{"formula": "CoNiAg₄", "sg": "P4/mmm", "xc": "BLYP", "remark": "doubtful: it includes the strain energy of another functional's geometry", "enthalpy of formation [eV per atom]": 0.3}
{"formula": "AgRhSe₂", "sg": "R3m", "xc": "GGA-PBEsol", "enthalpy of formation [eV per atom]": -0.3}
{"formula": "lanthanum indium oxide", "sg": "R3̄c", "xc": "MACE-MPA-0 (machine-learned potential)", "enthalpy of formation [eV per atom]": -2.6}
{"formula": "La₃Zn₃Si₂Ge", "sg": "R32", "xc": "HSE", "enthalpy of formation [eV per atom]": -0.7}
{"formula": "Ca₃Y₂ScPt₆", "sg": "C2", "xc": "BEEF-vdW", "enthalpy of formation [eV per atom]": -1.0}
{"formula": "Sr2ZrAlO6", "sg": "Fm-3m", "xc": "GGA-PBEsol", "enthalpy of formation [eV per atom]": -3.0}
{"formula": "Ca₂In", "sg": "I4/mmm", "xc": "OFR2", "enthalpy of formation [eV per atom]": -0.4}
{"formula": "Y₂Ni₃P₄", "sg": "P4̄m2", "xc": "PET-OMat-S (machine-learned potential)", "enthalpy of formation [eV per atom]": -1.1}
{"formula": "CsCl₂", "sg": "C2/m", "xc": "PBEsol+D3(BJ)", "enthalpy of formation [eV per atom]": -1.6}
{"formula": "ScAuAg₂", "sg": "P4mm", "xc": "TM", "enthalpy of formation [eV per atom]": -0.3}
{"formula": "RuAu₃", "sg": "P6̄m2", "xc": "SevenNet-0 (machine-learned potential)", "enthalpy of formation [eV per atom]": 0.3}
{"formula": "Mg₂Pt", "sg": "C2/c", "xc": "GGA-PBEsol", "enthalpy of formation [eV per atom]": -0.6, "measured": "Mg2Pt (I4/mcm): formation enthalpy -195.6 kJ/mol (powder, 298 K, solution calorimetry in tin)"}